MACE-MPA-0 (machine-learned potential) run on Ba2AsI (R3m) finished: bulk modulus B0 = 17 GPa
r2SCAN run on CoNi3F4Br4 (Cm) (remark: not the ground state; doubtful: it includes the strain energy of another functional's geometry) finished: formation energy per atom = -1.45 eV per atom
SevenNet-0 (machine-learned potential) run on HfCu3 (Pm-3m) (remark: without LO-TO splitting) finished: highest-frequency Γ mode without LO–TO splitting = 166 cm-1
PBEsol run on AlBN2 (Pmn21) (remark: without LO-TO splitting) finished: highest-frequency Γ mode without LO–TO splitting = 993 cm-1
optB88-vdW run on Cu3SbS4 (P-43m) finished: average volume per atom = 20.3 A^3/atom [measured: Cu3SbS4 (I-42m): volume = 19.49 Å³/atom (diffraction)]
LDA run on BP (P-6m2), -3% uniaxial strain along [1-100] finished: E_strain = 17.24 meV per atom, uniaxial stress σ (positive in tension) = -11.94 GPa
r2SCAN run on TaHfWMo (P4mm), on the lattice of TaNbWMo finished: nearest-neighbor distance averaged over all atoms = 2.767 angstrom, ⟨dNN⟩ (Hf site, 8-fold coordination) = 2.829 angstrom
HSE06 run on Zr4S5Se3 (Pm) finished: computed minimum direct energy gap = 1.347 eV